DFT results

Task: estimate the HSEsol result for zinc-blende HgSe.
Answer: calculated band gap 0.00 eV
Experiment gives it a band gap of 0.0 eV (zero-gap material).

Task: estimate the DD-r2SCANH result for 2-MnP4 (r²SCAN-relaxed geometry).
Answer: calculated band gap 1.02 eV
In experiments on MnP4 (monoclinic 8-layer (8L), C2/c), the band gap is 0.28 eV (single crystal, thermal gap, twice the resistivity activation energy, resistivity vs temperature).

Task: estimate the r²SCAN result for rock-salt GdAs.
Answer: calculated band gap 0.00 eV

Q: What does r2SCAN0 give for orthorhombic Ca10Ge16B6O51 in Pba2?
A: The calculated band gap is 6.35 eV.

Task: estimate the HSEsol result for cubic praseodymium boride PrB6 in Pm-3m (remark: 4f levels left out).
Answer: calculated band gap 0.00 eV

Task: estimate the LC-ωPBE result for orthorhombic SrPbO3 in Pnma (on the r2SCAN structure).
Answer: calculated band gap 5.83 eV
When it is measured, the band gap is 1.76 eV (optical).

Q: What does HSE06 give for TlCuSe2 in I-42d (on the r2SCAN structure)?
A: The calculated band gap is 0.00 eV.

Q: What does PBE0 give for alpha-CdSO4 in Pmn21?
A: The calculated band gap is 6.01 eV.

Task: estimate the an optimally tuned hybrid with spin-orbit coupling result for orthorhombic BiPS4 in Ibca (r2SCAN+rVV10 optimized structure).
Answer: calculated band gap 2.09 eV

Q: What does AM05 give for cubic SrF2 in Fm-3m?
A: The calculated band gap is 7.02 eV.

Q: What does LDA give for Cs2AgInCl6 double perovskite in Fm-3m?
A: The calculated band gap is 0.60 eV.

Q: What does r2SCAN0 give for tetragonal PbTiO3 in P4mm (on the r2SCAN structure)?
A: The calculated band gap is 4.06 eV.

Task: estimate the HSE06 result for tetragonal thallium cadmium tin selenide Tl2CdSnSe4 in I-42m (r2SCAN+rVV10 optimized structure).
Answer: calculated band gap 1.12 eV
Measurements on Tl2CdSnSe4 (I-42m) find a band gap of 1.39 eV (optical).

Task: estimate the HSE06 result for orthorhombic RbY(TeO3)2 in Pnma (r²SCAN-relaxed geometry).
Answer: calculated band gap 4.29 eV

Q: What does MS2 give for BaHgSe2 in Pmc21?
A: The calculated band gap is 1.02 eV.
Measurements on BaHgSe2 (Pmc21) find a band gap of 1.56 eV (optical diffuse reflectance spectroscopy).

Q: What does G₀W₀@PBE give for Sr2Bi2O5 in Pnma (on the r2SCAN structure)?
A: The calculated band gap is 3.77 eV.

Q: What does r2SCANh give for Bi3(TeO6)(BO3) in P63?
A: The calculated band gap is 4.03 eV.

Task: estimate the HSE06+D3 result for monoclinic barium strontium titanium oxide Ba3Sr2Ti5O15 in C2/m.
Answer: calculated band gap 3.36 eV
When Ba0.6Sr0.4TiO3 (alloy, Pm-3m) is measured, the optical gap is 3.1 eV (ceramic, UV-vis absorption).

Q: What does LAK give for zinc-blende ZnSe?
A: The calculated band gap is 2.11 eV.
In the lab, it shows a band gap of 2.7 eV (bulk).

Task: estimate the GGA-PBEsol result for cubic Mn5Si3O12 in Ia-3d.
Answer: calculated band gap 0.64 eV

Q: What does LC-ωPBE give for ε-TeI4 (r2SCAN+rVV10 optimized structure)?
A: The calculated band gap is 6.36 eV.

Q: What does PBE0 give for monoclinic AlVTe2O8 in P21/c (r2SCAN+rVV10 optimized structure)?
A: The calculated band gap is 4.69 eV.
In experiments on it, the band gap is 2.9 eV (UV-vis diffuse reflectance).

Task: estimate the HSE06 result for Magnéli phase V5O9 in P-1 (at the r2SCAN+U geometry).
Answer: calculated band gap 0.84 eV
In the lab, it shows a band gap of 0.2 eV.

Q: What does HSE06 give for tarapacaite (K2CrO4)?
A: The calculated band gap is 4.67 eV.

Task: estimate the HSEsol result for andradite garnet Ca3Fe2Si3O12.
Answer: calculated band gap 3.97 eV

Q: What does r²SCAN give for orthorhombic cesium vanadium oxide CsVO3 in Pbcm?
A: The calculated band gap is 3.48 eV.
Experiment gives it an optical gap of 3.37 eV (powder, indirect transition, Tauc plot).

Task: estimate the r2SCANh result for orthorhombic cesium tin iodide CsSnI3 in Pnma (remark: it relaxed far from the starting structure).
Answer: calculated band gap 1.22 eV

Q: What does B3LYP give for orthorhombic Na3VB6O13 in P212121 (remark: it relaxed far from the starting structure)?
A: The calculated band gap is 5.57 eV.

Q: What does r2SCAN0 give for rock-salt BaTe in Fm-3m (on the r2SCAN+rVV10 structure)?
A: The calculated band gap is 3.17 eV.

Task: estimate the revPBE result for jeppeite (K2Ti6O13) in C2/m.
Answer: calculated band gap 2.79 eV
Experiment gives it a band gap of 3.5 eV (powder).

Task: estimate the PBE0 result for tetragonal zinc arsenide Zn3As2 in P42/nmc (r²SCAN-relaxed geometry).
Answer: calculated band gap 1.21 eV
As measured, Zn3As2 (α) has a band gap of 0.93 eV (298 K).

Task: estimate the GGA-PBE result for cubic potassium sulfide K2S in Fm-3m.
Answer: calculated band gap 2.32 eV